MgYAg [P31m], neutral missing magnesium atom, supercell of 27 atoms by DFT (r2SCAN) => DOS within ~0.4 eV of EF 0.808 states/eV per atom
Ni2PAs [P-6m2], (11-20) surface, 3.5 Å film by DFT (PBEsol) => calculated band gap Eg 0.00 eV
Al2S3 [R-3c], neutral S interstitial, 30-atom cell by DFT (PBEsol) => maximum host-atom displacement 0.785 Å
Zr2Ir [I4/mcm], neutral missing zirconium atom, in the zirconium-rich limit, using a cell of 24 atoms by DFT-LDA (remark: doubtful: it includes the strain energy of another functional's geometry) => energy of formation 3.57 eV
BaPbTi2O6 [I4mm], antimony substituting for lead, on 1 of 4 sublattice sites by vdW-DF2 (remark: doubtful: the moment doesn't fit the electron count, so bands are partly filled on this k-mesh) => net spin magnetisation per cell 0.778 μB, largest local spin magnetic moment μ_spin 0.186 μB
Ta2O5 [Cmmm], (010) slab, 13.0 Å slab by HSE06@PBE => calculated min. direct gap 3.808 eV; vs measured: bulk Ta2O5 (Amm2): band gap = 4.0 eV (powder, diffuse reflectance)
Li3Ag [P63/mmc], Pd substituting for Ag, 16.7% Pd by DFT (PBE) => DOS within ~0.4 eV of EF 0.355 states/eV per atom
CdSnTe3 [R3m], (11-20) slab, 6.6 Å slab by DFT (r2SCAN) => DOS within ~0.2 eV of EF 0.447 states/eV per atom
stishovite (SiO2) [P42/mnm], P substituting for O, 1 in 16 by PBE0@PBE (remark: doubtful) => calculated largest energy gap near the Fermi level 2.896 eV; vs measured: undoped SiO2 (P42/mnm): optical gap = 8.75 eV (single crystal, 290 K, optical absorption threshold)
PtSeS, sheet by HSE03 => EA 4.37 eV
Se2S [C2] by PET-OMAD-S+D3(BJ) (machine-learned potential) => volume 21.3 Å³ per atom
WReS3Te [P21/m] by r2SCAN+rVV10 => a-axis length 5.678 Å, b 3.200 Å, c-axis length 13.19 Å, ρ_calc 8.232 g cm⁻³, average nearest-neighbor distance ⟨dNN⟩ 2.435 Å, β (conventional cell) 91.34 degrees
LiAsF6 [R-3], tin substituting for arsenic, on 1 of 4 sublattice sites by WC => ΔE_sub 1.07 eV
W3MoS8 [Pmm2] by optB88-vdW => calculated largest energy gap near the Fermi level 0.808 eV, calculated energy separation between the highest filled and lowest empty states 0.808 eV; vs measured: Mo0.25W0.75S2 (alloy, P63/mmc): band gap = 2.27 eV (1 layer, 300 K, scanning tunnelling spectroscopy)
Be2B, (111)-cut slab, thickness ~11 Å, Sc replacing the outermost Be atoms by DFT (PBE) => average nearest-neighbor distance ⟨dNN⟩ 2.021 Å, distance between the outermost atomic planes 10.62 Å, shortest interatomic distance between a substituted site and the remainder of the film 2.298 Å
Si6CSnGe4 [Cm] by DFT (PBEsol) (remark: doubtful: it includes the strain energy of another functional's geometry) => ΔEf 0.21 eV/atom
3R-MoSe2, freestanding sheet, 3-layer by DFT-LDA (remark: doubtful) => EA 4.24 eV
RbYS2 [R-3m], neutral missing sulfur atom, 28-site supercell, all Δμ = 0 relative to the elemental phases by DFT (PBEsol) (remark: doubtful: it includes the strain energy of another functional's geometry) => energy of formation 4.75 eV
beta-Si3N4 [P63/m], (0001) surface, 4.4 Å film by PW91 (remark: doubtful: it includes the strain energy of another functional's geometry) => γ_surf 2.87 J/m^2; vs measured: Si3N4 (phase not stated): mean surface energy = 1.8 J/m² (clean powder)
InAlAsSb [R3m], (11-20) slab, 8.6 Å slab by DFT (PBEsol) => average nearest-neighbor distance ⟨dNN⟩ 2.570 Å, film thickness (nucleus to nucleus) 7.687 Å, separation of the closest pair of atoms 2.462 Å
zinc blende SiGe, (110) slab, slab thickness 5.9 Å, H-passivated by DFT (PBEsol) => VBM depth below vacuum 4.69 eV
CuO [P42/mmc] by WC => DOS within ~0.2 eV of EF 0.544 states/eV per atom, average Fermi velocity 3.021 10⁵ m/s
MoSSe [P-3m1], freestanding sheet, 3-layer by DFT (PBE) (remark: doubtful) => EA 4.33 eV
Cd3ZnS2Se2 [R3m], (11-20) slab, 6.2 Å slab by PBE+D3 (remark: doubtful: it includes the strain energy of another functional's geometry) => γ_surf 0.55 J/m^2